Calculated properties

hexagonal Mg2Ni, at 15 GPa | r2SCAN | mean atomic volume 14.3 Å^3/atom; vs experimental value: Mg2Ni (P6222) at ambient pressure: volume = 17.25 Å³/atom (diffraction)
TaNb3VN5 (R3m), at 2 GPa | PET-MAD-S 1.6 (machine-learned potential) | mean atomic volume 10.3 Å^3/atom
Al5InN4As2 (Cm), -1.2% uniaxial strain along [001] | PET-MAD-S 1.6 (machine-learned potential) | mean atomic volume 14.6 Å^3/atom
GeSi2 (C2/m), -1.5% biaxial strain in the (001) plane | PBEsol | mean atomic volume 20.5 Å^3/atom
GeSi6C7 (I-4m2) | PBE | mean atomic volume 10.7 Å^3/atom
TiCoSi (P-62m), -4.5% biaxial strain in the (0001) plane | PET-OMat-S (machine-learned potential) | mean atomic volume 12.4 Å^3/atom
beta-NiZn (Pm-3m), -3.6% uniaxial strain along [001] | PBE | mean atomic volume 12.0 Å^3/atom; vs experimental value: unstrained NiZn (Pm-3m): volume = 12.30 Å³/atom (diffraction)
AlGaN2 (P4/mmm), +1% uniaxial strain along [110] | PBE+D3(BJ) | mean atomic volume 8.9 Å^3/atom
AlB3As4 (P-43m) | LDA | mean atomic volume 15.4 Å^3/atom
Cu3As (Pm-3m) | PBEsol | mean atomic volume 12.7 Å^3/atom; vs experimental value: Cu3As (P-3c1): volume = 13.48 Å³/atom (diffraction)
BaCaHf2O6 (Pmm2) | PBEsol | mean atomic volume 14.1 Å^3/atom
BaCo2As2 (I4/mmm), at 20 GPa | TPSS | mean atomic volume 16.2 Å^3/atom
Ca2CrO4 (I4/mmm), +3% biaxial strain in the (001) plane | PBE | mean atomic volume 12.3 Å^3/atom
gamma-MoNi3 | MACE-MPA-0 (machine-learned potential) | mean atomic volume 12.0 Å^3/atom; vs experimental value: volume = 11.90 Å³/atom (diffraction)
spinel MgTi2O4, -1% biaxial strain in the (001) plane | r2SCAN | mean atomic volume 10.8 Å^3/atom
half-Heusler PdMnSb | LDA | mean atomic volume 18.5 Å^3/atom; vs experimental value: volume = 20.16 Å³/atom (diffraction)
La2Au2GeIn (P3m1), +1% uniaxial strain along [1-100] | PET-OMat-S (machine-learned potential) | mean atomic volume 25.4 Å^3/atom
GaB3N2P2 (Pmm2) | rVV10 | mean atomic volume 14.0 Å^3/atom
AgSb2Au (Cmmm) | PBE | mean atomic volume 23.8 Å^3/atom
HfN (P63/mmc), started as P63/mmc | PBEsol | mean atomic volume 11.3 Å^3/atom; vs experimental value: HfN (Fm-3m): volume = 11.53 Å³/atom (diffraction)
tetragonal PdO | r2SCAN | mean atomic volume 12.5 Å^3/atom; vs experimental value: volume = 12.23 Å³/atom (diffraction)
MoRu (Amm2) | PET-MAD-S 1.6 (machine-learned potential) | mean atomic volume 14.7 Å^3/atom
CuInGeSe4 (I-4), +2% biaxial strain in the (001) plane | AM05 | mean atomic volume 25.9 Å^3/atom
rutile-type VF2, +0.5% biaxial strain in the (001) plane | PBEsol | mean atomic volume 12.2 Å^3/atom; vs experimental value: unstrained VF2 (P42/mnm): volume = 12.44 Å³/atom (diffraction)